Calculated properties

CaSO₄ (calcium sulfate) (F4̄3m), uniaxial strain ∥ [111]: +2%, transverse dimensions constant by RPBE (remark: without LO-TO splitting) → highest phonon wavenumber at q = 0 (without LO–TO splitting) 1044 cm⁻¹; vs observed: unstrained CaSO4 (Cmcm): highest zone-centre phonon 1160 cm⁻¹ (Raman)
hcp Cu (P63/mmc), +1.6% biaxial strain in the (0001) plane by GFN1-xTB (tight binding) (remark: without LO-TO splitting) → highest phonon wavenumber at q = 0 (without LO–TO splitting) 152 cm⁻¹